Computed values

1. AlB2-type CrB<sub>2</sub>, sheared by +2.25% between the [1-100] and [11-20] axes: LDA DOS near E<sub>F</sub> (about ±0.2 eV) 0.830 states/eV per atom, mean carrier speed at the Fermi energy 2.940 10⁵ m/s, largest local magnetic moment (spin contribution) 0.000 μ_B, E<sub>strained</sub> − E<sub>unstrained</sub> 2.347 meV per atom, stress in shear 4.591 GPa, near-E<sub>F</sub> spin polarization 48.74 % [experimental value: CrB2 (P6/mmm): ordered moment 0.5 μB (for Cr, in a cycloidal order, by neutron scattering, on a very thin sample)]
2. TiTaAgAl<sub>5</sub> (P4/mmm): PBEsol DOS near E<sub>F</sub> (about ±0.2 eV) 0.736 states/eV per atom, G<sub>H</sub> 67.54 GPa, Hill Young's modulus E<sub>H</sub> 171.3 GPa, elastic stiffness c11 191.5 GPa, elastic stiffness c12 121.5 GPa, elastic stiffness c13 70.11 GPa
3. Nb<sub>3</sub>V<sub>2</sub>Cr (Cmmm), +1.2% isotropic strain within the (001) plane: rMS-RPBEl (remark: doubtful: it relaxed to a cell whose proportions differ from the given one's by over 8%) DOS near E<sub>F</sub> (about ±0.2 eV) 1.531 states/eV per atom, E<sub>strained</sub> − E<sub>unstrained</sub> 3.313 meV per atom, avg. in-plane stress (+ = tension) 2.976 GPa
4. TaAl3 (Pm-3m): r2SCAN DOS near E<sub>F</sub> (about ±0.2 eV) 0.500 states/eV per atom, mean carrier speed at the Fermi energy 6.054 10⁵ m/s, direction-averaged ω<sub>p</sub> 6.307 eV, orientation-averaged ρλ product 8.778 10⁻¹⁶ Ω m²